[DD-r²SCANH] zinc blende GaN, Cr_Ga, 1 of 27 replaced (remark: doubtful: the run may have ended in a false, metastable or unconverged electronic or spin state): theoretical largest energy gap near the Fermi level = 2.563 eV; vs experiment: undoped GaN (F-43m): band gap = 3.28 eV
[r²SCANh] ZnTiNb₂O₈ [P2]: theoretical largest energy gap near the Fermi level = 3.842 eV, theoretical gap between the highest occupied and lowest unoccupied levels = 3.842 eV